DFT results

Task: estimate the PBEsol result for Sc3C2F (P-3m1, trigonal) (ordering with P3m1 symmetry, 33% of pairs unlike).
Answer: energy per atom referenced to the P-3m1-ordered phase with 33% unlike pairs -0.002 meV atom⁻¹

Task: estimate the PBEsol result for Hf2Ti3SiCN3 (Imm2, orthorhombic) (3 GPa).
Answer: maximum first-shell C–neighbour separation r_max 2.250 Å and relative change in volume ΔV/V0 -1.997 %

Q: What does PBEsol give for a 2D form of tin monosulfide (SnS)?
A: The cell length a is 4.040 Å, the cell length b is 4.100 Å, the ⟨dNN⟩ is 2.557 Å, the out-of-plane distance between the outermost atoms is 2.836 Å, the minimum first-shell distance around S is 2.557 Å and the maximum first-shell S–neighbour separation r_max is 2.773 Å.

Task: estimate the PBE result for NiFe (P-6m2, hexagonal) (-2.4% [1-100] uniaxial strain, lateral dimensions fixed).
Answer: net spin moment 1.57 μ_B/atom
In experiments on unstrained Fe0.5Ni0.5 (alloy, Fm-3m), the saturation moment per atom is 1.65 μB (magnetisation).